BaPd₂As₂ (I4/mmm) was studied in r2SCAN, where its formation energy equals -0.85 eV/atom.
In the lab, CsAgCl2 (Cmcm) shows an optical gap of 4.38 eV (powder, indirect, microcrystals grown with NaCl additive (Na/Ag = 0.5), Tauc plot). Within r2SCAN, CsAgCl₂ (P4/mmm) is found to have a calculated band gap of 3.60 eV.
LiBaMnO₄ (P6₃) was studied in PBE, where its net magnetic moment equals 0.00 μB/atom.
YbNiSi2 (Cmcm) was studied in r2SCAN, where its density equals 7.48 g/cm³, its energy above competing phases equals -31 meV/atom, its cohesive energy equals 4.77 eV/atom and its states at Fermi level equals 0.59 per eV per atom.
Within r²SCAN disordered spins, mean field, spinel cobalt ferrite (transition: Curie) is found to have a mean-field Curie temperature from disordered spins of 318 K.
Within r2SCAN, URh₂GaGe (P4/nmm) is found to have a volume of 17.8 Å³/atom.
Within r²SCAN+rVV10, Mn₅As₂Se₂ (P3m1) is found to have a density of 4.81 g/cm³ and a cohesive energy of 3.79 eV/atom.
Tl2MgSnSe4 (P42/mcm) was studied in r²SCAN+rVV10, where its calculated least direct gap equals 0.99 eV.
Within r2SCAN, Hf₂AlC MAX phase is found to have a shear modulus of 113.9 GPa and a Young's modulus of 271 GPa.
LaUSb₂S₂ (P4/nmm) was studied in r2SCAN, where its density equals 7.37 g/cm³, its energy above competing phases equals 4 meV/atom, its cohesive energy equals 4.96 eV/atom and its states at Fermi level equals 0.35 per eV per atom.
Within r²SCAN+U, CuCrF₆ (P312) is found to have a formation energy of -2.35 eV/atom.
RaBa₂Sb₂ (P3̄m1) was studied in r²SCAN+rVV10, where its formation energy equals -1.24 eV/atom.
Within r2SCAN, Rh₂CuBe₃ (P3̄m1) is found to have a net magnetic moment of 0.00 μB/atom.
NaCl-type holmium mononitride was studied in r2SCAN, where its energy given off on taking up O2 equals 7.70 eV per molecule and its mass that the first step takes up as O2 equals 13.4 %.
Within r2SCAN, BaNi₂S₃ (Cmcm) (remark: the magnetic order is undecided) is found to have a largest atomic moment of 0.27 μB, a magnetisation of 0.00 T, a size of the spin polarisation at Fermi level of 0.0 % and a lead of parallel spins over the best other order of -0.8 meV per magnetic atom.
Experimentally, K2ReCl6 (Fm-3m) has an ordered moment of 2.6 μB (for Re, 4.2 K). potassium hexachlororhenate(IV) (K₂ReCl₆) (P4/mmm) was studied in r²SCAN+rVV10, where its largest atomic moment equals 1.85 μB, its magnetisation equals 0.15 T, its size of the spin polarisation at Fermi level equals 100 % and its lead of parallel spins over the best other order equals 11 meV per magnetic atom.
primitive tetragonal YRh₄B₄ was studied in r2SCAN, where its density equals 8.64 g/cm³, its energy above competing phases equals 17 meV/atom, its cohesive energy equals 6.27 eV/atom and its states at Fermi level equals 0.47 per eV per atom.
manganese antimony nitride (Mn₃SbN) (P4̄m2) was studied in r2SCAN, where its bulk modulus equals 82 GPa.
Within r2SCAN, Gd₂NiAs₂ (P6₃/mmc) is found to have a formation energy of -1.37 eV/atom.
UPt₂ (I4/mmm) was studied in r2SCAN, where its density equals 17.65 g/cm³, its cohesive energy equals 6.57 eV/atom and its states at Fermi level equals 0.557 per eV per atom.
Experiment gives NaFeO2 (Pna21) a volume of 13.60 Å³/atom (diffraction). Within BEEF-vdW, sodium ferrite (NaFeO₂) (Ima2) is found to have a volume of 15.0 Å³/atom.
Within r2SCAN, Zr₅Sn₃Ge (P6₃/mcm) is found to have an energy given off on taking up H2 of 0.59 eV per molecule and a mass that the first step takes up as H2 of 0.91 %.
MoP8 (C2/m) was studied in r2SCAN, where its net magnetic moment equals 0.00 μB/atom.
Experimentally, CsMnAs (P4/nmm) has an ordered moment of 4.07 μB (powder, for Mn, 10 K, neutron diffraction). CsMnAs (P4/nmm) was studied in r2SCAN, where its largest atomic moment equals 4.11 μB, its magnetisation equals 0.00 T and its lead of parallel spins over the best other order equals -322 meV per magnetic atom.
MgCd(BF4)F3 (R-3) was studied in HSE06, where its calculated band gap equals 7.74 eV.
Within HSE06, LiBi₃O₄Br₂ (Amm2) is found to have a calculated band gap of 3.27 eV.
FeCoAl (P3̄m1) was studied in r2SCAN, where its density equals 6.68 g/cm³, its energy above competing phases equals 87 meV/atom, its cohesive energy equals 4.61 eV/atom and its states at Fermi level equals 0.58 per eV per atom.
Within r2SCAN, CrMn₅AlGe (R3m) is found to have a largest atomic moment of 3.73 μB, a magnetisation of 0.74 T and a size of the spin polarisation at Fermi level of 7 %.
Within HSE06, KNiPO₄·H₂O (Pmn2₁) is found to have a band gap by HSE06 of 5.45 eV.
Within r2SCAN, LiMn₂N₂ (R3̄m) is found to have a largest atomic moment of 2.30 μB, a magnetisation of 1.21 T and a size of the spin polarisation at Fermi level of 4 %.
NaCuFe2S4 (Pc) (transition: Curie) was studied in r²SCAN fit to orders, Monte Carlo, where its Curie temperature by the fit to orders equals 1018 K.
In experiments on ZnTe (F-43m), the band gap is 2.39 eV (2 K). zinc telluride (ZnTe) was studied in r2SCAN, where its calculated band gap equals 1.78 eV.